## Hf5NbN6 (P-3m1, No. 164), (0001)-plane biaxial strain: +1%, cell clamped out of plane
LDA results
near-Fermi-level density of states (DOS, window half-width ≈ 0.4 eV): 0.310 states/eV per atom
strain-induced change in total energy: 4.908 meV per atom
mean in-plane stress (negative in compression): 6.750 GPa

## Al6N3P2As (P3m1, No. 156), fixed Ga6N3P2As cell
r²SCAN results
near-Fermi-level density of states (DOS, window half-width ≈ 0.4 eV): 0.040 states/eV per atom

## W2CrReO12 (Imm2, No. 44)
PBEsol results
remark: doubtful
near-Fermi-level density of states (DOS, window half-width ≈ 0.4 eV): 0.184 states/eV per atom
spin polarization near the Fermi level: 29.20 %

## Co2Mg11 (I-43m, No. 217)
LAK results
remark: doubtful
near-Fermi-level density of states (DOS, window half-width ≈ 0.4 eV): 0.526 states/eV per atom

## ZrTi2TaSi8 (Pmm2)
PBEsol results
near-Fermi-level density of states (DOS, window half-width ≈ 0.4 eV): 0.359 states/eV per atom

## VNbO4 (P-421m), spins alternating (100) planes
rSCAN results
remark: doubtful
near-Fermi-level density of states (DOS, window half-width ≈ 0.4 eV): 0.453 states/eV per atom

## KEuHfNbO6 (P4/nmm, No. 129)
r²SCAN results
near-Fermi-level density of states (DOS, window half-width ≈ 0.4 eV): 0.252 states/eV per atom
spin polarization near the Fermi level: 77.75 %
highest spin moment of any atom: 6.736 μ_B

## Fe3TlTe3 (P63/m)
LDA results
near-Fermi-level density of states (DOS, window half-width ≈ 0.4 eV): 0.710 states/eV per atom
spin polarization near the Fermi level: 28.65 %
highest spin moment of any atom: 2.028 μ_B

## Ca3NbO4 (Pm-3m, No. 221)
PW91+U results
remark: doubtful
near-Fermi-level density of states (DOS, window half-width ≈ 0.4 eV): 0.389 states/eV per atom

## Sc2OSeTe (Cm, No. 8)
PBEsol results
remark: doubtful: the cells may differ in a second way, such as a distortion that only some of them made, so their differences needn't come from the stated change
near-Fermi-level density of states (DOS, window half-width ≈ 0.4 eV): 0.153 states/eV per atom
energy relative to the R3m ordering: -27.95 meV per atom

## W2Mo2GeSi7 (P4mm)
LAK results
near-Fermi-level density of states (DOS, window half-width ≈ 0.4 eV): 0.087 states/eV per atom

## WMoGe2Si2 (Cm, No. 8), biaxially strained by +2% in the (001) plane
AM05 results
near-Fermi-level density of states (DOS, window half-width ≈ 0.4 eV): 0.204 states/eV per atom
strain-induced change in total energy: 17.44 meV per atom
mean in-plane stress (negative in compression): 9.528 GPa

## NbZrGe2Si8 (Amm2, No. 38)
PW91 results
near-Fermi-level density of states (DOS, window half-width ≈ 0.4 eV): 0.334 states/eV per atom

## L10 FePd, ↑↓↑↓ spin stacking of (100) planes
PBEsol results
near-Fermi-level density of states (DOS, window half-width ≈ 0.4 eV): 1.090 states/eV per atom
highest spin moment of any atom: 2.886 μ_B
ΔE relative to the FM-initialized calculation: 96.65 meV per Fe atom
experiment: FePd (P4/mmm): ordered moment 3.01 μB (for Fe, extrapolated from room temperature to 0 K, by neutron diffraction)

## NiO, 2D form
LDA results
near-Fermi-level density of states (DOS, window half-width ≈ 0.4 eV): 0.858 states/eV per atom
average in-plane Young's modulus Y2D: 112.5 N/m

## Lu2Ni12P7 (P-6), +4.5% biaxial strain in the (0001) plane
PW91 results
near-Fermi-level density of states (DOS, window half-width ≈ 0.4 eV): 0.564 states/eV per atom

## Ge3Ta5C5Sn3 (P3m1, No. 156)
rev-vdW-DF2 results
near-Fermi-level density of states (DOS, window half-width ≈ 0.4 eV): 0.537 states/eV per atom

## Fe2Co3PtNi6 (Pm, No. 6), biaxially strained by -2% in the (010) plane
optB88-vdW results
near-Fermi-level density of states (DOS, window half-width ≈ 0.4 eV): 1.069 states/eV per atom
spin polarization near the Fermi level: -47.91 %
highest spin moment of any atom: 2.754 μ_B

## ZrMo3Te8 (Pm, No. 6)
vdW-DF-cx results
near-Fermi-level density of states (DOS, window half-width ≈ 0.4 eV): 0.531 states/eV per atom

## LiPdGaH6 (P-31c, No. 163)
r²SCAN results
near-Fermi-level density of states (DOS, window half-width ≈ 0.4 eV): 0.128 states/eV per atom

## TaSi2CGe2 (P3m1, No. 156), biaxially strained by -3% in the (0001) plane
rSCAN results
near-Fermi-level density of states (DOS, window half-width ≈ 0.4 eV): 0.344 states/eV per atom

## Hf2GeSiTe8 (Pmmm, No. 47)
r2SCAN+rVV10 results
near-Fermi-level density of states (DOS, window half-width ≈ 0.4 eV): 0.541 states/eV per atom

## MgAl3B8 (C2/m, No. 12)
PBEsol results
remark: doubtful
near-Fermi-level density of states (DOS, window half-width ≈ 0.4 eV): 0.109 states/eV per atom

## delta-MoN (P63mc, No. 186), biaxially strained by -3% in the (0001) plane
PBEsol results
near-Fermi-level density of states (DOS, window half-width ≈ 0.4 eV): 0.437 states/eV per atom
strain-induced change in total energy: 39.03 meV per atom
mean in-plane stress (negative in compression): -22.49 GPa